Computed values

1. ordered Hf0.5Ti0.5SiO4 [I-4m2], neutral titanium on the silicon site (Ti_Si) (site 1 of 2), 36-atom cell, from the pure elements: PET-OMat-S (machine-learned potential) formation energy -0.03 eV
2. Mo2CSi [Pmn2_1], (100) face, 8.9 Å film: LDA vacuum work function 4.80 eV
3. Cd2ZnSTe2 [Cm]: PBE a-axis lattice constant 14.54 Å, b-axis lattice constant 4.414 Å, c-axis lattice parameter 6.240 Å, ρ_calc 5.278 g/cm³, mean NN distance 2.547 Å, lattice angle β of the conventional cell 114.9 °
4. Y9ScIn2N12 [C2/m]: PET-OMAD-S (machine-learned potential) modulus of rigidity (Hill average) 105.7 GPa, Hill-averaged Young's modulus 261.5 GPa, frequency of the highest optical mode at Γ in the computed cell 576.3 cm-1, mixing enthalpy with respect to R-3m Y3ScN4 and R-3m Y3InN4 6.111 meV/atom, Voigt-Reuss-Hill Poisson ratio ν_VRH 0.236, longitudinal sound speed in the polycrystalline material 6.990 km/s
5. PdSeS [P2_13]: LAK (remark: doubtful: the average over energy may be far from the value at the Fermi level itself, and can even change the other way) average DOS within approximately ±0.4 eV of the Fermi level 0.543 states/eV per atom
6. Na2Zn [I4/mcm], (101) face, 11.2 Å film: PBE mean NN distance 2.928 Å, film thickness (nucleus to nucleus) 9.767 Å, closest atom–atom distance 2.562 Å
7. LiFeAs [P4/nmm], (100) face, 3.7 Å film: PBEsol (remark: doubtful) average DOS within approximately ±0.2 eV of the Fermi level 1.269 states/eV per atom
8. hexagonal Li3P [P63/mmc], (10-10) surface, 10.9 Å film: PBEsol surface energy σ 1.48 J m-2
9. ZnHfO3 [R3c], (11-20) surface, 5.3 Å film: PBEsol mean NN distance 1.945 Å, film thickness (nucleus to nucleus) 4.516 Å, closest atom–atom distance 1.830 Å
10. ordered Cd0.25Hg0.25Zn0.5S [P3m1], neutral vacant zinc site (Va_Zn) (site 2 of 2), 32-atom cell: RPBE calculated max. energy gap near E_F 1.096 eV, calculated HOMO-LUMO energy gap ΔE_HL 0.000 eV
11. In, (10-11) film, about 12 Å thick: PBE calculated energy band gap 0.00 eV
12. CuPt-ordered GaP0.5As0.5 [R3m], (11-20) face, 5.9 Å film: PBEsol calculated energy band gap 0.20 eV; vs measured: bulk GaP0.5As0.5 (alloy, F-43m): band gap 2.0 eV (300 K)